Computed values

## cubic C1 N3 Ti4 (Pm-3m)
r²SCAN results
V/N: 9.6 Å³ per atom

## orthorhombic Mo1 O5 Zr1 (Pmn2_1)
GGA-PBEsol results
V/N: 14.3 Å³ per atom

## cubic Ba1 Pd2 (Fd-3m), fixed CaPd2 cell
GGA-PBE results
D(E) averaged from about 0.2 eV below to about 0.2 eV above E_F: 0.173 states/eV per atom

## In (I4/mmm)
PBE+D3 results
V/N: 26.3 Å³ per atom
experimental value: volume 26.14 Å³/atom (diffraction)

## trigonal B3 Ga1 N3 P1 (P3m1)
PBE+D3(BJ) results
conduction-band effective mass: 0.47 m_0

## Sn7Si3 (R3m)
GGA-PBEsol results
formation energy per atom: 0.11 eV/atom

## SnSi7 (P-4m2)
GGA-PBEsol results
θ_D from the mean sound velocity: 494.8 K

## ScSnSbS4, sheet
HSE results
theoretical E_g: 1.25 eV

## rhombohedral Bi2 Co1 Mn1 V2 (R3m)
MACE-MPA-0 (machine-learned potential) results
V/N: 17.8 Å³ per atom

## BaSnTi2O6 (Pmm2)
SevenNet-0 (machine-learned potential) results
V/N: 13.4 Å³ per atom

## cubic Fe1 O6 Sr2 Zr1 (Fm-3m), uniaxial strain ∥ [110]: -1.6%
GGA-PBE results
net magnetic moment μ: 0.20 μ_B/atom

## ZrTiMo4N6 (P-3m1), +0.75% biaxial strain in the (0001) plane
GGA-PBEsol results
V/N: 10.2 Å³ per atom

## Ga3As2Sb (P3m1)
GGA-PBEsol results
V/N: 24.6 Å³ per atom

## orthorhombic Mo3 S8 W1 (Pmm2)
rev-vdW-DF2 results
remark: doubtful
conduction-band effective mass: 0.71 m_0

## wurtzite AlN (P63mc)
PET-MAD-S 1.6 (machine-learned potential) results
V/N: 10.4 Å³ per atom
experimental value: volume 10.43 Å³/atom (diffraction)

## MgZnO2 (Pmma), +2% biaxial strain in the (100) plane, other dimensions held
PBE+D3(BJ) results
mean NN distance: 2.041 Å
minimum first-shell coordination distance d_min of O: 2.033 Å
maximum first-shell bond length around oxygen: 2.159 Å

## orthorhombic Ce1 O6 Th2 (Immm), uniaxial strain ∥ [001]: -1.6%
GGA-PBEsol results
V/N: 13.8 Å³ per atom

## α-Ge3N4, ε = -2.25% along [1-100], all other strain components zero
GGA-PBEsol results
conduction-band effective mass: 0.27 m_0

## tetragonal Cu2 F4 Fe1 (P4_122)
r²SCAN results
largest local spin magnetic moment μ_spin: 3.690 Bohr magnetons

## cubic Ag2 Al1 Li1 (Pm-3m)
TPSS results
remark: doubtful: it includes the strain energy of another functional's geometry
energy per atom referenced to the Fm-3m atomic arrangement: 56.55 meV atom⁻¹

## Na2Pt (P63/mmc), +1.5% biaxial strain in the (10-10) plane
LAK results
ΔE vs. the undeformed cell: 0.968 meV atom⁻¹
mean in-plane stress (negative in compression): 0.979 GPa

## monoclinic As2 Cr1 K1 S7 (C2), under biaxial strain of +0.8% in the (001) plane
GGA-PBEsol results
cell parameter a: 8.931 Å
length of lattice vector b: 9.876 Å
cell parameter along the c axis: 6.308 Å
theoretical density: 2.808 g/cm3
mean NN distance: 2.306 Å
minimum first-shell coordination distance d_min of S: 2.166 Å

## Sr2HfZrO6 (P21/c)
GGA-PBE results
V/N: 14.0 Å³ per atom

## monoclinic Ge2 Ni3 Pd1 Si2 (Pm), under biaxial strain of -1.5% in the (010) plane
GGA-PBE results
V/N: 13.5 Å³ per atom